At the PET-MAD-S 1.6 (machine-learned potential) level, Cd4S3Te (space group P3m1) (-3.6% biaxial strain parallel to (0001)) shows a lowest optical phonon at the zone centre (negative if imaginary) of 24.06 cm⁻¹.

According to PBE, a two-dimensional (2D) nanosheet of molybdenum rhenium selenide (MoReSe4) (uniaxially strained by +0.75% along a shortest lattice vector) has a density of states within about 0.2 eV of the Fermi level of 0.502 states/eV per atom, an energy relative to the unstrained cell of 0.381 meV/atom and a uniaxial stress, positive in tension of 0.608 N/m.

At the LAK level, ZrReS3Te (space group P3m1) shows a density of states within about 0.2 eV of the Fermi level of 0.753 states/eV per atom.

According to LDA, Mn2OSe (space group I-4m2) (remark: not the ground state) has a volume of 12.2 Å³/atom.

According to PBEsol, Ga3NAs2 (space group Imm2) has a volume of 18.2 Å³/atom.

According to PBE, the Zr-Nb-Zn compound ZrNbZn2 (space group Amm2) has a formation energy of -0.07 eV/atom.

According to LDA, zirconium tin selenide (ZrSnSe4) (space group C2/m) (under uniaxial strain of +1% in the [001] direction) has an energy relative to the unstrained cell of 0.578 meV/atom and a uniaxial stress, positive in tension of 0.658 GPa.

According to PET-OMat-S (machine-learned potential), hafnium tungsten nitride (HfWN2) (space group P-6) has a bulk modulus of 286 GPa.

At the PBEsol level, CuAu-ordered Ga2PAs (remark: doubtful) shows a static dielectric constant of 14.3.

According to SCAN, a two-dimensional (2D) nanosheet of BiSbS3 has an electron affinity of 5.17 eV.

At the PBEsol level, a two-dimensional (2D) nanosheet of PtTe2 (platinum ditelluride) shows a lattice constant a of 3.967 Å, a mean distance to the nearest neighbour of 2.673 Å, a height between the outermost atoms of 2.756 Å, a shortest distance from Pt to its first shell of neighbours of 2.673 Å and a longest distance from Pt to its first shell of neighbours of 2.673 Å.

According to LDA, titanium vanadium silicide (TiV4Si3) (space group I4/mcm) (+2.4% (001) biaxial strain, out-of-plane dimension fixed) (remark: doubtful: the average over energy may be far from the value at the Fermi level itself, and can even change the other way) has a density of states within about 0.4 eV of the Fermi level of 0.812 states/eV per atom.

At the HSE06 level, yttrium scandium indium nitride (YScInN3) (space group P3m1) shows a computed smallest direct gap of 3.082 eV.

At the PBEsol level, In3BP4 (space group P-43m) (pressure: 1.5 GPa) shows a computed smallest direct gap of 0.980 eV.

At the PBEsol level, NbMoCo4 (space group F-43m) (+3% uniaxial strain along [111], other dimensions held) (remark: doubtful) shows an energy relative to the unstrained cell of 13.17 meV/atom.

At the PBE0 level, LiBr (lithium bromide) (space group P6_3/mmc) (-1% biaxial strain parallel to (10-10)) shows a computed band gap of 6.80 eV. As measured, unstrained LiBr (Fm-3m) has a band gap of 7.6 eV.